Crystal & Space group & experiment & Functional & Cell volume per atom [Å^3/atom] \\
\hline
ZrGeO4 & P4/nbm & ZrGeO4 (I41/a): volume = 10.41 Å³/atom (diffraction) & r2SCAN meta-GGA & 10 \\
Ga2Al2NPAs2 & C2, #5 & - & PET-MAD-S 1.6 (machine-learned potential) & 19 \\
Cd2Li2RbCsTe4 & C222, #21 & - & HSE06 hybrid DFT & 34 \\
In2AgNi2 & P3m1, #156 & - & r2SCAN meta-GGA & 17 \\
Ir2EuSi2 & I4/mmm, #139 & volume = 16.78 Å³/atom (diffraction) & SevenNet-l3i5 (machine-learned potential) & 17 \\
Sr3AsSb & Pmmn, #59 & - & PBEsol+D3 & 34 \\
Pt3PdCoNiSi6 & Pm & - & r2SCAN meta-GGA & 13 \\
Ni6Pt2CoCu5 & Cm, #8 & - & PET-OMat-S (machine-learned potential) & 12 \\